When K$_{2}$LiCrF$_{6}$ (P4/mmm) (bands: r2scan) is calculated with r²SCAN, the width W of the frontier d bands is 0.54 eV, the strongest hopping in the frontier d bands is 0.128 eV and the spread of the frontier d orbitals' levels is 0.14 eV.
We ran r2SCAN+U on Mn$_{3}$V$_{2}$SbO$_{12}$ (Cc) and found that its net magnetic moment is 0.7 μB/atom.
We ran GGA-PBE on CrFe4Si3 (Im-3m) and found that its density is 6.97 g/cm³, its energy above competing phases is 25 meV/atom and its cohesive energy is 5.07 eV/atom.
We ran r2SCAN+rVV10 on LaGdO$_{2}$Br$_{2}$ (P4mm) and found that its largest atomic moment is 6.86 μB, its magnetisation is 0.00 T and its lead of parallel spins over the best other order is -1 meV per magnetic atom.
We ran r²SCAN on VCoAsTe (P3m1) and found that its net magnetic moment is 0.8 μB/atom.
We ran r²SCAN on Li$_{2}$PdSn (F-43m) and found that its net magnetic moment is 0.0 μB/atom.
We ran r2SCAN+rVV10 on PtSi2As2 (P21) and found that its calculated least direct gap is 0.85 eV.
When ScMnPd$_{2}$ (P4$_{2}$/mmc) is calculated with r²SCAN, the formation energy is -0.7 eV/atom.
Measurements on HgS (P3121) find a volume of 23.55 Å³/atom (diffraction). We ran HSEsol on cinnabar (HgS) (P3121) and found that its volume is 24 Å³/atom.
We ran r2SCAN+rVV10 on BaCoSe2 (C2/c) and found that its formation energy is -1.3 eV/atom.
We ran r²SCAN on CaAu$_{2}$Al (P6$_{3}$/mmc) and found that its net magnetic moment is 0.0 μB/atom.
When Ag$_{2}$FeO$_{4}$ (Pnma) is calculated with r²SCAN, the net magnetic moment is 0.0 μB/atom.
We ran rev-vdW-DF2 on LiSn$_{2}$As$_{2}$ (R-3m) and found that its net magnetic moment is 0.0 μB/atom.
We ran HSE on LiMnO$_{3}$ (C2/m) and found that its calculated least direct gap is 2.62 eV and its density is 3.63 g/cm³.
When Ge$_{5}$P$_{4}$ (C2/m) is calculated with r²SCAN, the formation energy is 0.0 eV/atom.
We ran r2SCAN+U on tavorite Fe(SO$_{4}$)F (C2/c) and found that its spin polarisation of a current along its best direction is 0.0 %, its largest altermagnetic splitting is 0.00 eV, its mean altermagnetic splitting is 0.000 eV and its lead of the best altermagnetic order over the best other is -2.0 meV per magnetic atom.
We ran GGA-PBE on Cu$_{4}$Be$_{3}$B$_{3}$S$_{10}$ (C2) and found that its net magnetic moment is 0.0 μB/atom.
When sodium cobalt sulfide (NaCo4S4) (I4/m, no. 87) is calculated with r²SCAN, the volume is 18 Å³/atom.
When Pb$_{2}$BrClF$_{2}$ (P4mm) is calculated with r²SCAN, the calculated least direct gap is 3.43 eV.
We ran r²SCAN on W$_{4}$ReSi$_{3}$ (I4/mcm) and found that its net magnetic moment is 0.0 μB/atom.
When Hg$_{7}$Al$_{2}$Cl$_{8}$ (P-1) is calculated with r2SCAN+D4, the density is 6.16 g/cm³.
We ran r²SCAN on CdI2-type CoO$_{2}$ and found that its mass that the first step gives off as O2 is 8.8 %.
When LiDyO$_{2}$ (P2$_{1}$/c) is calculated with HSE, the density is 6.46 g/cm³ and the energy above competing phases is 9 meV/atom.
We ran DD-r2SCANH with spin-orbit coupling on Cu$_{3}$In$_{3}$SiSe$_{8}$ (P-4) and found that its calculated band gap is 1.4 eV.
We ran r²SCAN on LiVN$_{2}$ (Pna2$_{1}$) and found that its calculated band gap is 1.6 eV.
Experimentally, CuInSe2 (I-42d) has a density of 5.65 g/cm³ (298 K) and a cohesive energy of 3.239 eV per atom (heat of atomization). When chalcopyrite CuInSe$_{2}$ (I-42d) is calculated with r²SCAN, the density is 5.68 g/cm³, the energy above competing phases is -35 meV/atom and the cohesive energy is 3.40 eV/atom.
We ran r2SCAN+rVV10 on Cs2K2AuBi (Pmn21) and found that its shear modulus is 7.4 GPa and its Young's modulus is 18.4 GPa.
We ran r2SCAN+rVV10 on InSiI$_{5}$ (C2/c) and found that its formation energy is -0.4 eV/atom.
When Ni$_{6}$BAs$_{2}$ (P-62m) is calculated with r²SCAN, the volume is 11 Å³/atom.
We ran HSE on Rb$_{3}$TlAsTe$_{4}$ (P3) and found that its calculated band gap is 1.5 eV.
When LaOsPH (P4/nmm) is calculated with r²SCAN, the volume is 17 Å³/atom.
When Cs$_{3}$NiO$_{2}$(O$_{2}$)$_{2}$ (P-1) is calculated with r2SCAN+U, the volume is 23 Å³/atom.